BaZn(CO3)F2 (P63/m): calculated and measured properties

Volume. Calculations give 13.27 Å³/atom with SevenNet-0 (machine-learned potential), 12.51 Å³/atom with DFT-r2SCAN, 13.28 Å³/atom with PET-OMat-S (machine-learned potential), 12.79 Å³/atom with DFT-HSE06, 12.24 Å³/atom with r2SCAN+rVV10, 12.33 Å³/atom with DFT-PBEsol, 12.44 Å³/atom with AFQMC on the volume (with the RPA's size correction) and 12.41 Å³/atom with r2SCAN+D4. In the lab it is 12.56 Å³/atom (diffraction).

Lattice constant a. Calculations give 4.837 Å with DFT-PBEsol, 4.862 Å with DFT-HSE06 and 4.852 Å with DFT-r2SCAN. Measurements give 4.852 Å (diffraction).

Lattice constant c. Calculations give 10 Å with DFT-HSE06, 9.773 Å with DFT-PBEsol and 9.816 Å with DFT-r2SCAN. Experiment gives 9.854 Å (diffraction).